C10H8I2N2Zn (C2/c): theory against experiment

### Volume
| source | value | notes |
|---|---|---|
| experiment | 13.98 Å³/atom | 100 K, diffraction |
| r²SCAN+rVV10 | 13.81 Å³/atom | calculated |